When hexagonal Ca₃TiCAs₂ (P6̄m2, #187) (at 4 GPa) is calculated with GGA-PBE (remark: not the ground state), the volume per atom is 21.8 Å³ per atom.
We ran PET-MAD-S 1.6 (machine-learned potential) on rhombohedral barium gold sulfide BaAu₄S₆ (R3̄m, #166) and found that its volume per atom is 33.2 Å³ per atom.
When hexagonal SiC (P6₃/mmc, #194) is calculated with MACE-MPA-0 (machine-learned potential), the volume per atom is 9.1 Å³ per atom. In the lab, SiC (R3m) shows a volume of 10.33 Å³/atom (diffraction).
When Ge (Ia-3) is calculated with r2SCAN meta-GGA, the volume per atom is 21.2 Å³ per atom. Experimentally, Ge (Fd-3m) has a volume of 22.63 Å³/atom (298 K, diffraction).
When Mg3ZnO4 (R-3m) is calculated with WC, the volume per atom is 9.6 Å³ per atom.
When tetragonal SiGe₅N₈ (I4̄, #82) (-1% biaxial strain in the (001) plane) is calculated with GGA-PBE, the volume per atom is 11.2 Å³ per atom.
We ran PET-OMat-S (machine-learned potential) on tetragonal tantalum chromium carbide TaCrC₂ (P4/mmm, #123) (at 5 GPa) and found that its volume per atom is 10.1 Å³ per atom.
When WC-type VN is calculated with GGA-PBEsol, the volume per atom is 8.3 Å³ per atom. Experiment gives VN (Fm-3m) a volume of 8.79 Å³/atom (diffraction).
We ran CHGNet 0.3.0 (machine-learned potential) on monoclinic cadmium magnesium oxide CdMg₃O₄ (Pm, #6) and found that its volume per atom is 13.5 Å³ per atom.
When IrAgCuAl9 (P4mm) is calculated with DFT-LDA, the volume per atom is 14.7 Å³ per atom.
We ran DFT-LDA on monoclinic MgZn₃SSe₃ (Pm, #6) (-1% biaxial strain in the (001) plane) and found that its volume per atom is 21.6 Å³ per atom.
When orthorhombic tungsten rhenium sulfide W₃ReS₈ (Pmm2, #25) (+2.4% uniaxial strain along [001]) is calculated with GFN1-xTB (tight binding) (remark: doubtful: it relaxed to a cell whose proportions differ from the given one's by over 8%), the volume per atom is 17.4 Å³ per atom.